- tetragonal Li6BiSb [P4/mmm], 1/1 superlattice: MACE-MPA-0 (machine-learned potential) modulus of rigidity (Hill average) 25.50 GPa, E_Hill 59.76 GPa, Poisson's ratio (Voigt–Reuss–Hill average) 0.172, longitudinal acoustic velocity (polycrystalline average) 3.902 km s⁻¹, vt (polycrystal) 2.456 km s⁻¹, Debye temperature derived from elastic moduli 305.5 K
- ScAu2 [I4/mmm]: CHGNet 0.3.0 (machine-learned potential) modulus of rigidity (Hill average) 10.36 GPa, E_Hill 29.95 GPa, elastic stiffness constant C11 88.50 GPa, elastic stiffness constant C12 83.17 GPa, elastic stiffness constant C13 88.38 GPa, elastic stiffness constant C33 163.9 GPa
- CsCaH3 [Pm-3m]: PBE modulus of rigidity (Hill average) 19.28 GPa, E_Hill 45.41 GPa, elastic stiffness constant C11 48.44 GPa, elastic stiffness constant C12 10.95 GPa, elastic stiffness constant C44 19.65 GPa
- alpha-CsCl [Pm-3m]: PBEsol modulus of rigidity (Hill average) 10.86 GPa, E_Hill 27.27 GPa, elastic stiffness constant C11 37.63 GPa, elastic stiffness constant C12 9.02 GPa, elastic stiffness constant C44 9.02 GPa; vs experimental value: shear modulus 9.91 GPa (CsCl type, 293 K, Hill average from single-crystal constants, ultrasonic pulse), Young's modulus 25 GPa (cubic, 293 K, polycrystal average from single-crystal data), C11 36.44 GPa (single crystal, 298 K), C12 9.2 GPa (single crystal, 293 K, ultrasonic), C44 8.04 GPa (CsCl type, single crystal, 298 K, adiabatic)
- tetragonal InPS4 [I-4]: PBEsol modulus of rigidity (Hill average) 12.65 GPa, E_Hill 31.61 GPa, elastic stiffness constant C11 36.64 GPa, elastic stiffness constant C12 4.86 GPa, elastic stiffness constant C13 19.35 GPa; vs experimental value: C11 43.8 GPa (Brillouin scattering), C12 9.02 GPa (Brillouin scattering), C13 26.6 GPa (Brillouin scattering)
- TiAgCuAl [P4mm]: EAM (force field) modulus of rigidity (Hill average) 31.61 GPa, E_Hill 85.94 GPa, elastic stiffness constant C11 167.3 GPa, elastic stiffness constant C12 66.83 GPa, elastic stiffness constant C13 90.59 GPa, elastic stiffness constant C33 104.2 GPa
- cubic Li2AgAl [F-43m]: PET-OMAD-S (machine-learned potential) modulus of rigidity (Hill average) 26.63 GPa, E_Hill 68.35 GPa, elastic stiffness constant C11 67.36 GPa, elastic stiffness constant C12 45.10 GPa, elastic stiffness constant C44 47.12 GPa, Poisson's ratio (Voigt–Reuss–Hill average) 0.283
- B1 sodium bromide: PBEsol modulus of rigidity (Hill average) 12.12 GPa, E_Hill 30.60 GPa, elastic stiffness constant C11 45.44 GPa, elastic stiffness constant C12 9.45 GPa, elastic stiffness constant C44 9.26 GPa, Poisson's ratio (Voigt–Reuss–Hill average) 0.262; vs experimental value: shear modulus 11.57 GPa (rock salt, 295 K, Hill average of single-crystal elastic constants, ultrasonic pulse), Young's modulus 28 GPa (cubic, 293 K, polycrystal average from single-crystal data), C11 40.37 GPa (single crystal, 298 K), C12 10.13 GPa (NaCl type, single crystal, 298 K, adiabatic), C44 10.15 GPa (single crystal, 298 K), Poisson's ratio 0.26 (cubic, 293 K, polycrystal average from single-crystal data)
- hexagonal silicon carbide [P-6m2], -1% biaxial strain parallel to (0001): rev-vdW-DF2 modulus of rigidity (Hill average) 59.51 GPa, E_Hill 149.7 GPa, elastic stiffness constant C11 552.7 GPa, elastic stiffness constant C12 203.3 GPa, elastic stiffness constant C13 6.97 GPa; vs experimental value: unstrained SiC (hexagonal, P63mc): Young's modulus 400 GPa; unstrained SiC (phase not stated): shear modulus 181 GPa (sublimed, 3.157 g/cm3)
- hexagonal AlTi [P63/mmc]: EAM (force field) modulus of rigidity (Hill average) 23.65 GPa, E_Hill 62.38 GPa, elastic stiffness constant C11 104.3 GPa, elastic stiffness constant C12 54.06 GPa, elastic stiffness constant C13 29.05 GPa, elastic stiffness constant C33 90.20 GPa; vs experimental value: AlTi (P4/mmm): shear modulus 61.6 GPa (single crystal, unrelaxed, resolved on {111}<11-2> slip system, from measured elastic constants), Young's modulus 176 GPa
- fluorite-type PtGa2: PET-MAD-S 1.6 (machine-learned potential) modulus of rigidity (Hill average) 9.05 GPa, E_Hill 26.41 GPa, elastic stiffness constant C11 123.7 GPa, elastic stiffness constant C12 101.6 GPa, elastic stiffness constant C44 7.91 GPa, Poisson's ratio (Voigt–Reuss–Hill average) 0.460
- zinc-blende AlAs [F-43m]: PET-OMAD-S (machine-learned potential) modulus of rigidity (Hill average) 36.56 GPa, E_Hill 92.89 GPa, elastic stiffness constant C11 99.76 GPa, elastic stiffness constant C12 51.28 GPa, elastic stiffness constant C44 48.15 GPa, Poisson's ratio (Voigt–Reuss–Hill average) 0.270; vs experimental value: shear modulus 42.4 GPa, Young's modulus 116 GPa, C11 119.3 GPa (zinc blende, 300 K), C12 57 GPa, C44 57.2 GPa (zinc blende, 300 K), Poisson's ratio 0.26 (zincblende)
- tetragonal Ca2ZnP2 [I4/mmm]: PET-OMat-S (machine-learned potential) modulus of rigidity (Hill average) 15.80 GPa, E_Hill 42.05 GPa, elastic stiffness constant C11 78.23 GPa, elastic stiffness constant C12 32.43 GPa, elastic stiffness constant C13 11.04 GPa, elastic stiffness constant C33 107.1 GPa
- NaCl-type tin arsenide: PET-OMAD-S (machine-learned potential) modulus of rigidity (Hill average) 29.37 GPa, E_Hill 77.20 GPa, elastic stiffness constant C11 134.7 GPa, elastic stiffness constant C12 36.55 GPa, elastic stiffness constant C44 20.55 GPa, Poisson's ratio (Voigt–Reuss–Hill average) 0.314
- tetragonal ZrVC2 [P4/mmm]: PET-OMAD-S (machine-learned potential) modulus of rigidity (Hill average) 158.5 GPa, E_Hill 393.3 GPa, elastic stiffness constant C11 463.8 GPa, elastic stiffness constant C12 184.9 GPa, elastic stiffness constant C13 104.9 GPa, elastic stiffness constant C33 556.2 GPa
- orthorhombic silicon disulfide: PBE+D3(BJ) modulus of rigidity (Hill average) 7.79 GPa, E_Hill 20.32 GPa, Poisson's ratio (Voigt–Reuss–Hill average) 0.305